Computed values

CsKPdGe2 in P-6m2, #187, +2% (10-10) biaxial strain, out-of-plane dimension fixed by r2SCAN meta-GGA → theoretical minimum direct energy gap 0.566 eV
NbPd2 in Immm, #71 by r2SCAN meta-GGA → density of states within about 0.2 eV of the Fermi energy 0.589 states/eV per atom, ⟨v_F⟩ 5.713 10⁵ m/s
Li2GeSe3 in Imm2, #44 by r2SCAN-L (remark: doubtful: it includes the strain energy of another functional's geometry) → formation energy from the elements -0.85 eV/atom
AgCu2PTe4 in I-42m by DFT (PBEsol) (remark: without LO-TO splitting) → maximum zone-center phonon frequency (no LO-TO splitting) 298 cm^-1
orthorhombic V2O5 in Pmmn, #59, under +0.75% shear between [010] and [100] by DFT (PBEsol) (remark: without LO-TO splitting) → maximum zone-center phonon frequency (no LO-TO splitting) 1032 cm^-1; vs observed: unstrained V2O5 (layered V2O5 (PDF 41-1426), Pmmn): highest zone-centre phonon = 996 cm⁻¹ (powder, operando Raman spectroscopy)
ordered HfSi0.25Ge0.75 in Pm, #6 by PET-MAD-S 1.6 (machine-learned potential) → incompressibility 128 GPa
Ta5Pt in Cmmm, #65 by WC → average volume per atom 17.2 A^3/atom
hexagonal BN, +1% uniaxial strain parallel to [11-20] by HSE06 hybrid DFT → theoretical electronic band gap 5.45 eV; vs observed: unstrained BN (hexagonal, P63/mmc): band gap = 6.4 eV (approximate)
SnGe2Se6 in C2/c, #15 by AM05 → average volume per atom 29.3 A^3/atom
Ca3GeN3 in R-3, #148 by r2SCAN meta-GGA → effective mass of electrons 0.87 m₀
BeAg2Br4 in I-42m, #121 by DFT (PBEsol) → elastic constant C33 28.37 GPa, elastic constant C44 7.95 GPa, maximum phonon frequency at Γ (simulation cell) 483.1 cm^-1, Poisson's ratio (Voigt–Reuss–Hill average) 0.373, v_L (polycrystal) 2.291 km/s, isotropic aggregate V_S 1.031 km/s
gamma-CsPbI3 in Pnma, +0.5% biaxial strain in the (001) plane by DFT (PBEsol) (remark: without LO-TO splitting) → maximum zone-center phonon frequency (no LO-TO splitting) 115 cm^-1
PdAl2 in P-62m by LAK → formation energy from the elements -0.50 eV/atom
SrPbO3 in I4/mcm, #140 by DFT (PBEsol) → theoretical electronic band gap 0.22 eV; vs observed: SrPbO3 (Pnma): band gap = 1.76 eV (optical)
ZrWMo in I4mm, #107 by DFT (PBEsol) → minimum optical phonon frequency ω_min at the Γ point (imaginary modes negative) 168.5 cm^-1, basal-plane ρ_e-ph at 300 K 7.523 μΩ-cm, ρ_ph(300 K) along c 15.65 μΩ-cm, electron-phonon mass enhancement parameter λ 0.312, mean free path of electrons at 300 K 10.64 nm
SrSc2HfO6 in P-3m1, #164 by vdW-DF-cx → average volume per atom 13.5 A^3/atom
ordered ZnS0.5Se0.5 in P6_3mc, #186 by PBE0 → theoretical minimum direct energy gap 3.321 eV
TaPd2Ni in P4/mmm, #123 by DFT (PBEsol) → average volume per atom 14.1 A^3/atom
chalcopyrite MgSiP2 in I-42d, +2% uniaxial strain along [110] by DFT (PBEsol) → E_strain 1.709 meV/atom, longitudinal stress in uniaxial tension (+) or compression (−) 1.310 GPa
In2Ga2BAs5 in I-4m2, #119, +4.5% uniaxial strain parallel to [110] by r2SCAN meta-GGA → average lateral strain -1.280 %
CoNi3Ag2 in P2/m, #10, using the CoNi3Cu2 cell parameters by DFT-LDA → magnetic moment 0.50 μ_B/atom
Ti2VC2Si in P3m1 by PET-MAD-S 1.6 (machine-learned potential) (remark: without LO-TO splitting) → maximum zone-center phonon frequency (no LO-TO splitting) 646 cm^-1
Zr3NbAg2 in P4/mmm, #123 by DFT (PBEsol) → density of states within about 0.2 eV of the Fermi energy 1.099 states/eV per atom, Drude ħω_p (rms average over x, y and z) 4.082 eV, ω_p (basal plane) 4.416 eV, Drude plasma frequency for light polarized along c 3.314 eV, ρ × λ (directional average) 10.80 10⁻¹⁶ Ω m², basal-plane ρλ 9.203 10⁻¹⁶ Ω m²
Ba2Mg3CdSb4 in C222, #21 by HSE06 hybrid DFT → hole conductivity effective mass (directional harmonic mean) 0.266 m₀, G_Hill 16.22 GPa, Hill-averaged Young's modulus 42.38 GPa, maximum phonon frequency at Γ (simulation cell) 284.9 cm^-1, enthalpy of mixing ΔH_mix from the I4/mmm end members BaMg2Sb2 and BaCd2Sb2 -4.683 meV/atom, Poisson's ratio (Voigt–Reuss–Hill average) 0.306